| formula | space group | system | theory | remark | result | measured |
|---|---|---|---|---|---|---|
| NaCl-type CdSe | - | Ge_Se center, 1 out of 16 | r²SCAN | doubtful: it includes the strain energy of another functional's geometry | substitution energy E_sub 3.5 eV | - |
| rhombohedral Pd3AgSe6 | R3 | Br_Se center (site 1 of 2), 1 out of 24 | PBEsol | doubtful | substitution energy E_sub -0.2 eV | - |
| Ga8Te3Se4S | Pm | - | r2SCAN+D3(BJ) | - | cell length a 6.646 Å; unit cell dimension b 3.862 Å; c-axis lattice parameter 16.54 Å | - |
| orthorhombic Sr2CuNi3Sb4 | C222 | Pt_Ni center (5-fold site), 1 out of 9 | MS1 | doubtful: it includes the strain energy of another functional's geometry | substitution energy E_sub -0.8 eV | - |
| hexagonal NaBC(11-20) surface | P63/mmc | 8.4 Å thick film | HSE06 | - | surface energy 1.5 J/m² | - |
| trigonal InSnSb(11-20) surface | P3m1 | 10.7 Å thick film | r2SCAN+SOC | - | calculated band-gap energy 0.0 eV | - |
| ScCuSe2 | P3m1 | (11-20) surface, 15.5 Å film | PBEsol | - | electron affinity 4.0 eV | - |
| tetragonal NbPd6Cu | P4/mmm | neutral Vac_Pd center (next to 4 Nb and 8 Pd), 32-atom simulation cell | HSE06 | - | D(E) averaged from about 0.4 eV below to about 0.4 eV above EF 0.451 states/eV per atom | - |
| rhombohedral MnGa4 | R-3m | Fe_Ga center, 1 out of 24 | PBEsol | - | cell length a 7.773 Å; c-axis lattice parameter 4.775 Å; average distance from the dopant site to its 2 nearest neighbors 2.431 Å; atomic volume change ΔΩ/Ω0 -0.807 % | - |
| tetragonal VCr2Mn3 | P4/mmm | W_Cr center, 1 out of 8 | r²SCAN | - | substitution energy E_sub 0.0 eV | - |
| orthorhombic CaZnAl(100) surface | Imm2 | 6.8 Å thick film | HSE06 | doubtful: it includes the strain energy of another functional's geometry | surface energy 1.0 J/m² | - |
| rhombohedral HfZrTi3N5 | R3m | neutral Ti_Hf center, 40-atom simulation cell | r²SCAN | - | average outward breathing displacement of the defect's nearest neighbours -0.031 Å; largest atomic shift in the host crystal 0.049 Å | - |
| monoclinic La8P8Se7S | Pm | - | r²SCAN | - | cell volume per atom 25 Å³ per atom | - |
| tetragonal Cu2ZrF8(101) surface | I422 | 4.7 Å thick film | HISS | - | electron affinity 4.2 eV | - |
| TiPt | Pnma | - | PBEsol | - | cell volume per atom 15 Å³ per atom | TiPt (Pm-3m): volume = 16.26 Å³/atom (diffraction) |
| monoclinic Mo3Al8 | C2/m | Au_Mo center (11-fold site), 1 out of 9 | PET-OMAD-S (machine-learned potential) | - | substitution energy E_sub 0.5 eV | - |
| Fe5CoPt4 | Pmmm | (110) surface, 6.5 Å film | HSE06 | doubtful: the run may have ended in a false, metastable or unconverged electronic or spin state | magnetic moment per atom 2.0 μ_B/atom | - |
| monoclinic W2O3I4 | C2/m | two-dimensional crystal, 2 ML | HSEsol | - | electron work function 4.9 eV | - |
| orthorhombic BaPbSr2Hf2S8 | Amm2 | - | HSE06 | doubtful | conduction-band effective mass 0.27 m_0 | - |
| orthorhombic HgP2(100) surface | Pna21 | 19.6 Å thick film | r²SCAN | - | surface energy 0.4 J/m² | - |
| orthorhombic Zr2ZnAl(010) surface | Amm2 | 10.1 Å thick film | r2SCAN+rVV10+SOC | - | D(E) averaged from about 0.2 eV below to about 0.2 eV above EF 1.025 states/eV per atom | - |
| orthorhombic Ca5Sn2Sb | Fmmm | Zn_Sn center, 1 out of 8 | r²SCAN | - | D(E) averaged from about 0.4 eV below to about 0.4 eV above EF 0.391 states/eV per atom | - |
| orthorhombic Rh3Ni(110) surface | Pmmm | 4.3 Å thick film | r²SCAN | doubtful | magnetic moment per atom 1.1 μ_B/atom | - |
| tetragonal MgScIrPt | P4mm | neutral Vac_Mg center, pure-element reservoirs, 32-atom supercell | HSE06 | doubtful: it includes the strain energy of another functional's geometry | defect formation energy 3.1 eV | - |